DFT results

Task: estimate the GGA-PBEsol result for CsCuO (Cmcm).
Answer: volume 25.2 Å³/atom
As measured, CsCuO (Cmcm) has a volume of 25.60 Å³/atom (diffraction).